matlockite-type bismuth oxide iodide
functional: CHGNet 0.3.0+D3(BJ) (machine-learned potential)
compression modulus: 37 GPa

Ga2Mn2Na2O7 (space group P-3m1, no. 164)
functional: DFT (r2SCAN)
maximum atom-resolved spin moment: 3.670 Bohr magnetons

GaIn3Sc2N6 (space group Cm, no. 8), (001) in-plane biaxial strain of +1.2%
functional: DFT (LDA)
remark: doubtful
reciprocal of the direction-averaged inverse hole effective mass: 0.732 m₀

ZnCdSSe (space group P3m1, no. 156)
functional: DFT (LDA)
reciprocal of the direction-averaged inverse hole effective mass: 0.277 m₀

PbSi2C2Sn (space group Imm2)
functional: PET-OMAD-S (machine-learned potential)
frequency of the lowest Γ-point optical mode (negative values denote imaginary frequencies): -34.93 1/cm

TaTiC2 (space group R-3m, no. 166), cell parameters taken from ZrTaC2
functional: DFT (PBEsol)
density of electronic states g(E) within roughly 0.2 eV on either side of the Fermi level: 0.341 states/eV per atom

AlWZrC (space group P-3m1, no. 164), P3m1 configuration, 0% heteroatomic pairs
functional: DFT (PBE)
density of electronic states g(E) within roughly 0.4 eV on either side of the Fermi level: 0.378 states/eV per atom

Ge2Si (space group C2/m, no. 12), (001) in-plane biaxial strain of -0.5%
functional: DFT (PBEsol)
a-axis length: 13.05 Å
lattice parameter b: 3.946 Å
cell parameter along the c axis: 5.604 Å
volumetric mass density: 4.405 g/cm3
mean nearest-neighbor separation: 2.384 Å
minimum distance from Si to its nearest neighbors: 2.342 Å

CuGaO2 (space group P3m1)
functional: DFT (LDA)
density of electronic states g(E) within roughly 0.2 eV on either side of the Fermi level: 0.447 states/eV per atom
⟨vF⟩: 1.359 10⁵ m/s
maximum atom-resolved spin moment: 0.000 Bohr magnetons

NbWSe2Te2 (space group P-6m2, no. 187)
functional: r2SCAN+D3(BJ)
V/N: 23.6 Å³ per atom

CaF2 (calcium fluoride) (space group P42/mnm, no. 136), (001) in-plane biaxial strain of +1.2%
functional: GW (G₀W₀@PBEsol)
calculated minimum direct band gap: 10.30 eV
expt.: unstrained CaF2 (fluorite, Fm-3m): smallest direct gap 11.7 eV (single crystal, Γ15-Γ1 interband transition, above exciton peak, reflection spectra)

ZrAl4C4 (space group P-3m1, no. 164), ε_[1-100] = +2%, uniaxial
functional: PET-MAD-S 1.6 (machine-learned potential)
V/N: 12.0 Å³ per atom

AlCdCoRu (space group P4mm, no. 99)
functional: DFT (PBE)
total magnetic moment per atom: 0.30 μ_B/atom

Al2GaAs3 (space group Cm, no. 8)
functional: r2SCAN+D3(BJ)
remark: doubtful: it includes the strain energy of another functional's geometry
energy difference ΔE with respect to the Cm arrangement having 39% dissimilar-atom pairs: 0.824 meV atom⁻¹

FeSi-type osmium monosilicide (space group P213, no. 198), (111) in-plane biaxial strain of -1%
functional: DFT (PBEsol)
a-axis length: 4.721 Å
volumetric mass density: 13.79 g/cm3
mean nearest-neighbor separation: 2.378 Å
minimum distance from Os to its nearest neighbors: 2.373 Å
maximum distance from Os to its first-shell neighbors: 2.427 Å
ε⊥ (normal to the (111) plane): 0.597 %
expt.: unstrained OsSi (FeSi type, P213): density 13.71 g/cm³; unstrained OsSi (P213): a = 4.729 Å

RuCoNiSi6 (space group P3m1), +0.5% biaxial strain in the (10-10) plane
functional: PET-OMat-S (machine-learned potential)
strain energy per atom: 0.362 meV atom⁻¹
average in-plane stress (tensile positive): 0.835 GPa